Relaxed structures from a DFT study of Ag on Ca's site in CaF2 (Fm-3m)

They can include metastable forms and reference structures, such as a clean host or a free molecule. Learned potentials proposed many of the starting structures, and made any amorphous part.

A periodic cell (AgCa19F40, charge -1), relaxed in r2SCAN:
60
Lattice="-2.7192 5.4383 8.1575 8.1575 5.4383 2.7192 -8.1575 5.4383 -2.7192" pbc="T T T"
F -6.708 6.882 -1.266
Ag 0 0.001 0.002
Ca -2.71 2.705 -0.007
Ca -5.444 5.44 -0.012
Ca -0.001 5.439 0
Ca -2.709 8.174 -0.007
F -4.083 4.075 1.341
F -1.364 4.096 1.338
F -4.082 6.804 1.342
F -1.364 6.783 1.339
F 1.339 4.096 1.366
F 4.04 4.086 1.372
F -6.799 6.792 1.401
F 1.339 6.782 1.366
F 4.041 6.792 1.371
F -4.118 9.524 1.358
F -1.451 9.435 1.45
F 1.45 9.435 1.453
Ca -0.007 2.704 2.711
Ca -2.719 5.439 2.693
Ca 2.693 5.439 2.721
Ca -5.437 8.158 2.72
Ca -0.006 8.174 2.711
Ca -2.706 10.877 2.713
F -1.369 4.086 4.04
F -4.076 6.793 4.04
F -1.37 6.793 4.04
F -9.423 9.435 3.99
F 1.342 4.075 4.084
F 1.342 6.803 4.084
F 4.039 6.793 4.077
F -6.757 9.523 4.082
F -4.059 9.513 4.075
F -1.348 9.524 4.118
F 1.358 9.524 4.119
F -4.059 12.241 4.075
F -1.347 12.231 4.119
F 6.705 6.882 4.169
Ca -0.011 5.439 5.446
Ca -2.71 8.143 5.448
Ca 2.72 8.159 5.439
Ca -5.411 10.876 5.438
Ca -2.71 13.613 5.447
Ca 0.002 10.877 5.464
F -4.167 6.881 6.706
F -1.265 6.882 6.708
F 1.402 6.793 6.801
F -6.759 9.524 6.788
F -4.056 9.534 6.793
F -1.353 9.536 6.821
F 1.365 9.514 6.817
F 4.082 9.524 6.758
F -6.758 12.231 6.787
F -4.055 12.22 6.793
F -1.353 12.221 6.82
F 1.365 12.241 6.817
Ca -0.008 8.142 8.166
Ca 2.727 10.877 8.17
Ca -0.007 13.613 8.166
F 3.99 9.434 9.424

A periodic cell (AgCa19F40, charge +1), relaxed in r2SCAN with forces of up to 0.18 eV/Å left:
60
Lattice="-2.7192 5.4383 8.1575 8.1575 5.4383 2.7192 -8.1575 5.4383 -2.7192" pbc="T T T"
F -6.915 6.527 -1.616
F -4.197 6.798 -1.342
Ca -2.716 2.735 -0.049
Ca -5.428 5.364 0.026
Ca 0.001 5.44 0.001
Ca -2.775 8.102 0.065
F -1.38 6.68 1.343
F 1.356 6.699 1.349
F -6.799 6.804 1.256
F -1.351 3.936 1.404
F 1.408 3.945 1.378
F -4.056 4.06 1.38
F -4.104 6.756 1.382
F 4.052 6.8 1.363
F -4.133 9.488 1.357
F -1.445 9.342 1.475
F 1.422 9.371 1.482
Ca -2.722 5.417 2.748
Ca 2.752 5.418 2.713
Ca 0.003 8.107 2.742
Ca -5.472 8.156 2.722
Ca -2.753 10.781 2.725
Ca 0.019 2.769 2.78
F 6.883 6.493 3.808
F -1.381 12.245 3.948
F -4.076 6.802 4.034
F -1.361 6.781 4.046
F 1.343 4.108 4.084
F 1.429 6.801 4.078
F 4.187 6.788 4.08
F -6.904 9.528 4.079
F -4.146 9.516 4.082
F -1.355 9.535 4.112
F 1.358 9.515 4.125
F -4.06 12.21 4.076
F -1.337 4.072 4.211
F -9.596 9.822 4.353
Ca 0.035 5.534 5.437
Ca -2.721 8.21 5.417
Ca 2.755 8.162 5.438
Ca -5.47 10.897 5.446
Ca 0.004 10.899 5.412
Ca -2.735 13.55 5.382
F -4.141 6.946 6.676
F -1.269 6.979 6.681
F 1.417 6.829 6.802
F -6.77 9.516 6.796
F -4.073 9.618 6.811
F -1.337 9.638 6.817
F 1.386 9.56 6.778
F 1.34 12.255 6.778
F -4.126 12.371 6.78
F -1.367 12.381 6.755
F 4.081 9.512 6.903
Ag -2.715 5.441 8.149
Ca 0.056 8.213 8.094
Ca 2.712 10.953 8.133
Ca 0 13.581 8.207
F 1.479 9.518 9.5
F 4.195 9.787 9.775

A periodic cell (AgCa19F40, charge +1, atomic moments summing to 1.9 μB), relaxed in r2SCAN with forces of up to 0.12 eV/Å left:
60
Lattice="-2.7192 5.4383 8.1575 8.1575 5.4383 2.7192 -8.1575 5.4383 -2.7192" pbc="T T T"
F -6.896 6.718 -1.548
F -4.161 4.067 -1.335
F -4.16 6.801 -1.337
Ca -2.738 2.723 0.008
Ca -5.449 5.437 0.016
Ca -0.015 5.441 0.002
Ca -2.764 8.118 0.047
F -6.807 6.81 1.29
F 1.376 6.824 1.349
F 1.167 9.59 1.27
F -1.373 3.992 1.383
F 1.372 4.047 1.361
F -4.081 4.078 1.372
F -1.376 6.712 1.352
F -4.108 6.775 1.407
F -4.146 9.505 1.353
F -1.486 9.388 1.463
Ca -0.005 2.738 2.733
Ca 2.726 5.436 2.708
Ag 8.142 5.437 2.722
Ca -0.046 8.125 2.724
Ca -5.471 8.165 2.731
Ca -2.761 10.821 2.736
Ca -2.733 5.423 2.751
F 6.863 6.608 4.005
F -1.384 6.791 4.045
F 1.352 9.512 4.018
F -1.384 12.245 4.025
F -1.364 4.068 4.137
F 1.337 4.089 4.071
F -4.099 6.805 4.141
F 1.376 6.803 4.066
F 4.119 6.795 4.075
F -6.868 9.519 4.083
F -4.124 9.515 4.091
F -1.362 9.524 4.111
F -4.082 12.228 4.083
F -9.611 9.719 4.158
Ca 0.017 5.494 5.419
Ca -2.699 8.191 5.431
Ca 2.719 8.151 5.425
Ca -0.009 10.898 5.405
Ca -2.744 13.576 5.427
Ca -5.474 10.878 5.45
F -1.253 6.939 6.685
F 1.403 6.808 6.805
F -4.119 9.486 6.809
F 1.362 9.54 6.752
F -1.369 9.611 6.805
F 1.337 12.235 6.785
F -4.12 12.262 6.794
F -1.373 12.329 6.777
F -3.907 6.718 6.889
F 4.063 9.507 6.861
Ca 0.021 8.195 8.11
Ca 2.704 10.877 8.142
Ca -0.003 13.59 8.153
F 1.412 9.517 9.497
F 1.421 12.25 9.495
F 4.149 9.59 9.697

A periodic cell (AgCa19F40, charge +3), relaxed in r2SCAN with forces of up to 0.26 eV/Å left:
60
Lattice="-2.7192 5.4383 8.1575 8.1575 5.4383 2.7192 -8.1575 5.4383 -2.7192" pbc="T T T"
F -6.866 6.743 -1.588
F -4.227 4.072 -1.328
F -4.17 6.807 -1.328
Ca -2.783 2.792 0.017
Ca 0.001 5.438 0.001
Ca -5.411 5.472 0.068
Ca -2.776 8.078 0.074
F 1.011 9.713 1.237
F -6.799 6.829 1.291
F 1.403 6.873 1.34
F -1.36 3.936 1.415
F -4.072 4.1 1.393
F 1.406 4.067 1.363
F -1.362 6.677 1.364
F -4.138 9.497 1.35
F -4.09 6.774 1.466
F -1.51 9.352 1.473
Ca 2.771 5.46 2.703
Ca -0.056 8.092 2.735
Ca 0.042 2.795 2.778
Ca -2.711 5.408 2.79
Ca -5.46 8.168 2.751
Ca -2.788 10.782 2.758
F 6.986 6.446 3.939
F 1.358 9.511 3.943
F -1.395 12.25 3.929
F 1.417 6.815 4.047
F 1.386 4.119 4.079
F -1.367 6.79 4.06
F 4.206 6.795 4.078
F -6.92 9.521 4.082
F -4.135 9.501 4.111
F -1.351 9.527 4.098
F -4.103 12.197 4.081
F -1.323 4.066 4.23
F -4.074 6.807 4.217
F -9.699 9.869 4.22
Ca 0.071 5.534 5.4
Ca 2.742 8.146 5.406
Ca -2.66 8.226 5.425
Ca -0.006 10.907 5.37
Ca -2.76 13.525 5.382
Ca -5.486 10.857 5.458
F -1.206 6.966 6.685
F 1.375 9.542 6.693
F -1.358 12.38 6.745
F 1.422 6.819 6.81
F -4.121 9.444 6.82
F -1.355 9.642 6.795
F -4.124 12.249 6.798
F 1.354 12.216 6.766
F -3.729 6.608 6.927
F 4.08 9.487 6.866
Ca 0.058 8.241 8.084
Ca 2.695 10.845 8.092
Ca 0.064 13.525 8.143
F 1.451 9.51 9.487
F 1.51 12.246 9.486
F 4.144 9.572 9.742
Ag 5.439 10.871 10.871

A periodic cell (AgCa19F40, charge -3), relaxed in r2SCAN with forces of up to 0.19 eV/Å left:
60
Lattice="-2.7192 5.4383 8.1575 8.1575 5.4383 2.7192 -8.1575 5.4383 -2.7192" pbc="T T T"
F -4.06 4.159 -1.317
F -6.685 6.859 -1.242
Ca -2.664 2.668 -0.116
Ca -5.457 5.42 0.008
Ca -2.721 8.157 0.013
Ca 0.054 5.453 0.055
F -4.072 3.989 1.306
F -1.317 4.125 1.327
F -4.078 6.744 1.331
F -1.362 6.799 1.339
F 1.336 4.063 1.434
F 3.984 4.092 1.431
F -6.773 6.757 1.434
F 1.325 6.754 1.443
F -4.128 9.437 1.403
F 3.914 6.734 1.499
F -1.444 9.426 1.478
F 1.474 9.379 1.508
Ca -2.687 5.359 2.65
Ca 0.021 2.668 2.743
Ca -0.014 8.163 2.737
Ca -2.695 10.852 2.73
Ca 2.663 5.381 2.805
Ca -5.427 8.099 2.834
F -4.01 6.661 3.929
F -1.375 6.722 3.982
F -9.399 9.424 4.031
F -4.006 9.524 4.037
F -1.332 4.033 4.051
F 1.313 6.789 4.133
F -6.764 9.521 4.087
F -3.993 12.204 4.131
F 1.348 4.021 4.15
F 3.964 6.687 4.154
F -1.346 9.461 4.174
F 1.372 9.498 4.168
F -1.289 12.164 4.219
F 6.477 7.103 4.45
Ca -0.014 5.407 5.464
Ca -2.805 8.067 5.468
Ca 2.756 8.115 5.486
Ca -5.35 10.789 5.478
Ca 0.008 10.812 5.509
Ca -2.677 13.589 5.474
F -5.195 7.881 5.67
F -0.962 7.122 6.49
F 4.148 9.472 6.697
F -4.018 12.145 6.838
F -6.728 12.221 6.802
F 1.296 12.164 6.798
F 1.519 6.722 6.853
F 1.428 9.477 6.866
F -3.924 9.579 6.869
F -1.289 9.594 6.918
F -1.331 12.244 6.89
Ag -3.251 5.968 7.617
Ca 0.036 8.134 8.209
Ca 2.74 10.966 8.223
Ca 0.055 13.614 8.211
F 3.769 9.162 9.207

A periodic cell (AgCa19F40, charge -2, atomic moments summing to 0.5 μB), relaxed in r2SCAN with forces of up to 0.15 eV/Å left:
60
Lattice="-2.7192 5.4383 8.1575 8.1575 5.4383 2.7192 -8.1575 5.4383 -2.7192" pbc="T T T"
F -6.588 7.002 -1.127
Ag -0.011 0.044 0.006
Ca -2.736 2.705 -0.014
Ca -5.443 5.434 0.003
Ca -0.013 5.441 0
Ca -2.734 8.171 -0.016
F -4.103 4.063 1.327
F -1.385 4.118 1.311
F -4.099 6.805 1.325
F -1.385 6.768 1.311
F 1.298 4.116 1.369
F 3.989 4.092 1.381
F -6.815 6.777 1.448
F 1.3 6.767 1.373
F 3.985 6.781 1.384
F -4.173 9.526 1.356
F -1.575 9.337 1.553
F 1.538 9.338 1.562
Ca -0.028 2.708 2.723
Ca -2.734 5.434 2.665
Ca 2.652 5.435 2.719
Ca -5.452 8.153 2.718
Ca -0.027 8.169 2.721
Ca -2.735 10.873 2.725
F -9.329 9.339 3.889
F -1.394 4.092 4.003
F -4.09 6.778 3.99
F -1.4 6.782 3.993
F 1.316 4.064 4.088
F 1.309 6.805 4.087
F 3.973 6.778 4.074
F -6.731 9.526 4.082
F -4.06 9.502 4.07
F -4.056 12.242 4.07
F -1.353 9.53 4.155
F 1.342 9.526 4.16
F -1.345 12.219 4.164
F 6.55 7.002 4.302
Ca -0.011 5.434 5.43
Ca -2.718 8.141 5.435
Ca 2.706 8.152 5.439
Ca -5.399 10.876 5.436
Ca -2.717 13.609 5.435
Ca -0.011 10.873 5.493
F -4.307 6.994 6.571
F -1.142 6.997 6.578
F 4.071 9.526 6.716
F 1.435 6.779 6.803
F -6.735 9.529 6.775
F 1.357 9.503 6.828
F -4.047 9.552 6.785
F -1.362 9.554 6.844
F -6.727 12.219 6.773
F -4.044 12.204 6.783
F -1.36 12.206 6.844
F 1.354 12.243 6.834
Ca -0.008 8.147 8.17
Ca 2.699 10.871 8.155
Ca -0.013 13.607 8.173
F 3.875 9.337 9.314

A periodic cell (AgCa19F40, atomic moments summing to 1 μB), relaxed in r2SCAN with forces of up to 0.11 eV/Å left:
60
Lattice="-2.7192 5.4383 8.1575 8.1575 5.4383 2.7192 -8.1575 5.4383 -2.7192" pbc="T T T"
F -6.837 6.673 -1.476
F -4.11 6.798 -1.353
Ag 0.001 0.001 0.001
Ca -2.715 2.715 -0.02
Ca -5.433 5.406 -0.001
Ca 0.001 5.439 0
Ca -2.734 8.153 0.026
F -1.37 6.731 1.344
F -6.795 6.796 1.311
F -1.355 4.009 1.375
F 1.372 4.011 1.364
F -4.072 4.072 1.366
F 1.348 6.739 1.355
F -4.085 6.789 1.359
F 4.045 6.799 1.367
F -4.119 9.515 1.36
F -1.436 9.398 1.463
F 1.429 9.404 1.461
Ca 0.002 2.694 2.707
Ca -2.721 5.424 2.723
Ca 2.719 5.425 2.716
Ca 0 8.136 2.734
Ca -5.457 8.156 2.715
Ca -2.721 10.848 2.722
F 6.839 6.668 3.966
F -4.078 6.797 4.039
F -1.366 6.785 4.045
F -1.366 12.247 4.04
F -1.351 4.069 4.119
F 1.336 4.074 4.067
F 1.385 6.795 4.087
F 4.112 6.795 4.085
F -6.829 9.521 4.073
F -4.102 9.521 4.072
F -1.351 9.531 4.114
F 1.361 9.519 4.12
F -4.053 12.243 4.092
F -9.556 9.648 4.193
Ca 0.004 5.469 5.438
Ca -2.717 8.181 5.426
Ca 2.74 8.161 5.444
Ca -5.436 10.891 5.442
Ca 0.003 10.893 5.436
Ca -2.719 13.622 5.452
F -4.146 6.912 6.698
F -1.281 6.918 6.696
F 1.402 6.802 6.799
F -6.762 9.518 6.792
F 1.368 9.527 6.8
F 4.077 9.521 6.848
F -4.065 9.578 6.804
F -1.347 9.587 6.815
F 1.355 12.244 6.793
F -4.09 12.306 6.795
F -1.362 12.309 6.784
Ca 0.017 8.164 8.132
Ca 2.716 10.911 8.16
Ca -0.002 13.602 8.179
F 1.392 9.518 9.512
F 4.119 9.644 9.635

A periodic cell (AgCa19F40, charge +2, atomic moments summing to 2.9 μB), relaxed in r2SCAN:
60
Lattice="-2.7192 5.4383 8.1575 8.1575 5.4383 2.7192 -8.1575 5.4383 -2.7192" pbc="T T T"
F -6.888 6.713 -1.455
F -4.15 4.07 -1.335
F -4.15 6.809 -1.333
Ag 0.001 0.001 0
Ca -2.752 2.769 0.017
Ca 0.001 5.439 0.001
Ca -2.751 8.11 0.018
Ca -5.407 5.438 0.057
F -6.795 6.811 1.298
F -1.266 9.595 1.274
F 1.271 9.598 1.27
F -4.069 4.089 1.401
F -1.352 4.052 1.396
F 1.395 4.054 1.354
F -4.068 6.788 1.401
F -1.35 6.818 1.397
F 1.397 6.821 1.355
F -4.018 9.506 1.362
Ca 2.771 5.438 2.715
Ca -5.437 8.157 2.718
Ca -2.772 10.878 2.749
Ca 0.018 2.768 2.755
Ca -2.714 5.438 2.771
Ca 0.017 8.11 2.753
F 6.892 6.711 3.989
F -1.382 9.51 4.01
F 1.362 9.504 4.019
F -1.381 12.246 4.008
F 1.401 4.091 4.071
F -4.079 6.812 4.14
F -1.335 6.807 4.149
F 1.402 6.787 4.072
F 4.139 6.812 4.082
F -6.856 9.504 4.077
F -4.119 9.529 4.087
F -4.118 12.226 4.088
F -1.336 4.07 4.151
F -9.609 9.606 4.169
Ca 0.055 5.439 5.41
Ca -2.734 8.207 5.405
Ca 2.72 8.16 5.441
Ca -5.488 10.879 5.444
Ca -0.003 10.878 5.389
Ca -2.735 13.549 5.404
F 1.301 6.811 6.797
F -4.114 9.496 6.804
F -1.367 9.498 6.762
F 1.35 9.528 6.758
F 1.351 12.228 6.758
F -4.112 12.263 6.805
F -1.365 12.264 6.762
F -3.988 6.719 6.889
F -1.451 6.722 6.885
F 4.078 9.506 6.861
Ca 0.034 8.207 8.14
Ca 2.689 10.878 8.102
Ca 0.035 13.547 8.142
F 1.433 9.508 9.492
F 1.432 12.247 9.493
F 4.171 9.604 9.614

A periodic cell (AgCa19F40, charge -5), relaxed in r2SCAN with forces of up to 0.11 eV/Å left:
60
Lattice="-2.7192 5.4383 8.1575 8.1575 5.4383 2.7192 -8.1575 5.4383 -2.7192" pbc="T T T"
F -6.553 6.884 -1.288
Ca -2.598 2.679 -0.129
Ca -5.41 5.424 -0.024
Ca -2.643 8.27 0.1
F -4.038 4.007 1.247
F -1.263 4.172 1.215
F -1.269 6.737 1.205
F -4.291 9.467 1.232
F -4.065 6.708 1.28
F 1.33 4.037 1.441
F 3.962 4.201 1.354
F -6.714 6.811 1.401
F 1.319 6.761 1.395
F 3.92 6.81 1.496
F 1.687 9.26 1.578
F -2.44 8.472 2.443
Ca -0.011 2.578 2.648
Ca -2.619 5.402 2.581
Ca -0.128 8.283 2.65
Ca 2.598 5.441 2.748
Ca -2.649 10.8 2.671
Ag 7.314 5.536 2.802
Ca -5.302 8.137 2.787
F -4.01 6.611 3.916
F -1.272 4.029 3.997
F -1.319 6.652 3.988
F -9.355 9.454 3.997
F -6.719 9.558 4.048
F -4.047 9.613 4.045
F 1.303 4.035 4.126
F 3.882 6.616 4.142
F 1.29 6.861 4.107
F -3.97 12.243 4.103
F 1.445 9.551 4.162
F -1.234 12.157 4.249
F -1.256 9.473 4.373
F 6.087 7.474 4.746
Ca 0.007 5.45 5.444
Ca -2.795 7.997 5.396
Ca 2.834 8.132 5.431
Ca -2.641 13.622 5.423
Ca 0.108 10.844 5.501
Ca -5.274 10.861 5.464
F -5.17 7.901 5.654
F -0.989 7.127 6.526
F 4.249 9.487 6.607
F 1.541 6.751 6.82
F 1.548 9.491 6.825
F -3.795 9.577 6.778
F -6.662 9.678 6.804
F -3.886 12.141 6.767
F 1.385 12.202 6.769
F -6.612 12.307 6.792
F -1.23 12.297 6.859
F -1.088 9.676 7.008
Ca -2.58 10.896 8.139
Ca 0.126 8.157 8.178
Ca 0.144 13.651 8.17
Ca 2.796 10.992 8.273
F 3.662 9.056 9.025

A periodic cell (AgCa19F40, charge -5, atomic moments summing to 0.6 μB), relaxed in r2SCAN with forces of up to 0.10 eV/Å left:
60
Lattice="-2.7192 5.4383 8.1575 8.1575 5.4383 2.7192 -8.1575 5.4383 -2.7192" pbc="T T T"
F -6.523 6.945 -1.248
Ca -2.646 2.634 -0.021
Ca -5.406 5.442 -0.036
Ca -2.626 8.243 0.01
F -1.279 4.158 1.19
F -4.263 9.491 1.231
F -4.069 4.062 1.25
F 3.88 4.2 1.342
F -1.236 6.717 1.258
F -4.032 6.753 1.273
F -6.709 6.799 1.408
F 1.35 6.805 1.389
F 1.288 4.067 1.453
F 3.922 6.784 1.48
F 1.634 9.363 1.493
F -2.257 8.666 2.275
Ca -0.103 2.566 2.604
Ca -2.598 5.404 2.589
Ca -0.072 8.291 2.643
Ca 2.583 5.429 2.749
Ca -5.305 8.148 2.736
Ca -2.642 10.899 2.689
Ag 7.346 5.495 2.808
F -3.947 6.702 3.886
F -9.241 9.372 3.933
F -1.272 4.097 4.016
F -1.299 6.734 4.004
F -4.005 9.565 4.048
F 1.323 4.037 4.146
F 3.89 6.65 4.097
F 1.305 6.864 4.103
F -6.647 9.537 4.094
F 1.44 9.531 4.125
F -3.989 12.205 4.132
F -1.241 12.191 4.282
F -1.24 9.499 4.353
F 5.822 7.732 5.017
Ca 0.037 5.443 5.438
Ca -2.735 8.038 5.425
Ca 2.88 8.154 5.463
Ca -5.267 10.861 5.484
Ca 0.114 10.867 5.494
Ca -2.698 13.672 5.461
F -4.968 7.704 5.855
F -1.079 6.994 6.618
F 4.231 9.58 6.622
F 1.522 6.757 6.8
F 1.503 9.511 6.77
F -6.647 9.592 6.798
F -3.787 9.597 6.767
F -3.871 12.135 6.825
F -6.647 12.219 6.795
F 1.445 12.212 6.799
F -1.205 12.24 6.877
F -1.118 9.594 6.959
Ca 0.136 8.126 8.161
Ca -2.563 10.882 8.152
Ca 2.807 10.894 8.246
Ca 0.127 13.628 8.181
F 3.285 8.719 8.69

A periodic cell (AgCa19F40, charge -4, atomic moments summing to 0.3 μB), relaxed in r2SCAN:
60
Lattice="-2.7192 5.4383 8.1575 8.1575 5.4383 2.7192 -8.1575 5.4383 -2.7192" pbc="T T T"
F -4.066 4.074 -1.265
F -6.579 7.031 -1.028
Ca -2.618 2.571 -0.108
Ca -5.471 5.4 0.003
Ca -2.75 8.155 -0.005
Ca -0.007 5.455 0.105
F -4.136 3.979 1.338
F -1.423 4.073 1.309
F -4.117 6.758 1.324
F 3.913 3.998 1.414
F -1.42 6.763 1.35
F 1.285 6.804 1.443
F -4.161 9.438 1.402
F 1.208 4.151 1.545
F -6.806 6.707 1.529
F 3.885 6.695 1.477
F -1.474 9.367 1.481
F 1.403 9.412 1.504
Ca -2.76 5.327 2.645
Ca -2.702 10.85 2.685
Ca -0.002 2.684 2.832
Ca 2.653 5.352 2.8
Ca -0.046 8.161 2.805
Ca -5.477 8.085 2.867
F -4.072 6.616 3.924
F -1.479 6.71 3.931
F -9.345 9.249 3.919
F -1.377 4.073 4.037
F -4.02 9.494 4.016
F 1.343 6.714 4.078
F 4 6.725 4.133
F -6.776 9.499 4.145
F 1.359 9.499 4.147
F -1.408 9.578 4.116
F -4.015 12.154 4.114
F 1.317 4.019 4.238
F -1.305 12.186 4.245
F 6.626 6.99 4.397
Ca -2.713 8.118 5.431
Ca 2.662 8.092 5.485
Ca -5.367 10.72 5.504
Ca -2.718 13.554 5.468
Ca -0.121 5.538 5.561
Ca -0.016 10.734 5.574
F -5.129 7.845 5.723
F -0.29 7.877 5.734
F 4.125 9.403 6.711
F -3.898 9.585 6.85
F -6.716 12.151 6.796
F -4.062 12.153 6.838
F 1.545 6.657 6.888
F 1.484 9.509 6.917
F -1.391 12.177 6.901
F 1.256 12.16 6.858
F -1.328 9.616 7.062
Ag -2.729 6.112 7.484
Ca -0.031 8.013 8.081
Ca 0.002 13.6 8.23
Ca 2.77 10.964 8.285
F 3.836 9.221 9.289

A periodic cell (AgCa19F40, charge +2, net moment 3 μB), relaxed in HSE06:
60
Lattice="-2.7192 5.4383 8.1575 8.1575 5.4383 2.7192 -8.1575 5.4383 -2.7192" pbc="T T T"
F -6.908 6.694 -1.471
F -4.156 4.069 -1.335
F -4.156 6.809 -1.335
Ag 0.001 0.001 0.001
Ca -2.754 2.773 0.017
Ca 0.001 5.439 0.001
Ca -2.753 8.105 0.018
Ca -5.406 5.439 0.056
F 1.25 9.621 1.248
F -6.796 6.811 1.295
F -1.246 9.621 1.251
F -4.07 4.091 1.404
F -1.352 4.051 1.398
F 1.398 4.051 1.354
F -4.07 6.787 1.404
F -1.352 6.826 1.398
F 1.398 6.826 1.354
F -4.012 9.505 1.361
Ca 2.774 5.439 2.713
Ca -5.437 8.159 2.72
Ca 0.018 2.773 2.756
Ca -2.711 5.439 2.773
Ca 0.018 8.105 2.756
Ca -2.774 10.877 2.751
F 6.911 6.694 3.969
F -1.382 9.508 4.001
F 1.361 9.505 4.014
F -1.382 12.247 4.001
F 1.404 4.091 4.072
F -4.078 6.812 4.145
F 1.404 6.787 4.072
F 4.145 6.812 4.08
F -6.863 9.504 4.079
F -4.121 9.529 4.087
F -4.121 12.226 4.087
F -1.335 4.069 4.158
F -1.335 6.809 4.157
F -9.629 9.623 4.189
Ca 0.056 5.439 5.408
Ca -2.735 8.211 5.403
Ca 2.72 8.158 5.439
Ca -5.491 10.877 5.445
Ca -0.006 10.878 5.386
Ca -2.735 13.544 5.403
F 1.295 6.812 6.798
F -4.115 9.49 6.805
F -1.366 9.491 6.761
F 1.353 9.529 6.755
F 1.353 12.226 6.755
F -4.115 12.265 6.805
F -1.365 12.266 6.761
F -3.967 6.695 6.911
F -1.472 6.695 6.908
F 4.079 9.505 6.864
Ca 0.036 8.211 8.14
Ca 2.689 10.878 8.103
Ca 0.037 13.544 8.142
F 1.439 9.507 9.494
F 1.439 12.247 9.494
F 4.19 9.623 9.63

A periodic cell (AgCa19F40, charge +1, net moment 2 μB), relaxed in HSE06:
60
Lattice="-2.7192 5.4383 8.1575 8.1575 5.4383 2.7192 -8.1575 5.4383 -2.7192" pbc="T T T"
F -6.909 6.708 -1.571
F -4.174 4.066 -1.336
F -4.165 6.799 -1.333
Ca -2.745 2.727 0.011
Ca -5.445 5.435 0.023
Ca -0.014 5.439 0.001
Ca -2.768 8.118 0.06
F -6.805 6.811 1.28
F 1.383 6.829 1.346
F 1.141 9.604 1.257
F -1.371 3.974 1.388
F 1.376 4.044 1.364
F -4.079 4.076 1.38
F -1.377 6.694 1.351
F -4.108 6.773 1.411
F -4.154 9.502 1.356
F -1.507 9.364 1.481
Ca -0.004 2.744 2.743
Ca 2.729 5.433 2.713
Ag 8.143 5.436 2.721
Ca -0.058 8.127 2.721
Ca -5.47 8.168 2.731
Ca -2.76 10.811 2.737
Ca -2.735 5.42 2.759
F 6.878 6.576 3.99
F -1.38 6.794 4.034
F 1.355 9.511 4.009
F -1.381 12.246 4.016
F -1.365 4.069 4.143
F 1.332 4.092 4.075
F -4.102 6.805 4.149
F 1.376 6.806 4.063
F 4.129 6.794 4.074
F -6.876 9.52 4.083
F -4.122 9.511 4.094
F -1.365 9.521 4.122
F -4.077 12.225 4.082
F -9.625 9.746 4.17
Ca 0.015 5.506 5.42
Ca 2.724 8.148 5.426
Ca -2.688 8.188 5.435
Ca -5.475 10.882 5.445
Ca -0.011 10.897 5.398
Ca -2.742 13.573 5.416
F -1.236 6.957 6.673
F 1.362 9.542 6.747
F 1.41 6.812 6.802
F -4.126 9.483 6.811
F -1.369 9.626 6.805
F 1.333 12.238 6.777
F -4.123 12.268 6.792
F -1.375 12.345 6.771
F -3.883 6.707 6.903
F 4.06 9.506 6.875
Ca 0.023 8.198 8.097
Ca 2.699 10.88 8.135
Ca 0 13.589 8.146
F 1.418 9.518 9.492
F 1.429 12.251 9.493
F 4.163 9.604 9.724

A periodic cell (AgCa19F40, net moment 1 μB), relaxed in HSE06:
60
Lattice="-2.7192 5.4383 8.1575 8.1575 5.4383 2.7192 -8.1575 5.4383 -2.7192" pbc="T T T"
F -6.839 6.666 -1.481
F -4.112 6.8 -1.353
Ag 0.001 0.001 0.001
Ca -2.712 2.714 -0.029
Ca -5.434 5.396 0
Ca 0.001 5.439 0.001
Ca -2.733 8.152 0.036
F -1.368 6.724 1.344
F -6.797 6.796 1.306
F -1.355 4.002 1.378
F 1.373 4.003 1.365
F -4.068 4.068 1.37
F 1.348 6.73 1.356
F -4.09 6.785 1.355
F 4.043 6.798 1.367
F -4.12 9.513 1.359
F -1.439 9.392 1.468
F 1.433 9.397 1.468
Ca 0.003 2.698 2.71
Ca -2.72 5.429 2.723
Ca 2.719 5.422 2.719
Ca 0 8.139 2.729
Ca -5.454 8.157 2.712
Ca -2.721 10.841 2.719
F 6.842 6.665 3.962
F -4.08 6.8 4.035
F -1.362 6.788 4.041
F -1.361 12.246 4.034
F -1.356 4.071 4.125
F 1.334 4.074 4.07
F 1.384 6.795 4.085
F 4.115 6.795 4.084
F -6.832 9.521 4.075
F -4.101 9.522 4.074
F -1.355 9.529 4.118
F 1.362 9.517 4.124
F -4.052 12.243 4.089
F -9.56 9.652 4.196
Ca 0.004 5.476 5.44
Ca -2.717 8.177 5.43
Ca 2.737 8.159 5.447
Ca -5.436 10.895 5.44
Ca 0.003 10.887 5.436
Ca -2.72 13.618 5.449
F -4.15 6.919 6.691
F -1.278 6.925 6.691
F 1.403 6.803 6.8
F -6.76 9.519 6.792
F 1.372 9.531 6.804
F -4.065 9.587 6.803
F -1.349 9.592 6.815
F 1.351 12.249 6.789
F -4.09 12.314 6.794
F -1.362 12.315 6.781
F 4.08 9.521 6.853
Ca 0.016 8.165 8.123
Ca 2.717 10.92 8.159
Ca -0.005 13.603 8.188
F 1.395 9.517 9.512
F 4.122 9.651 9.64
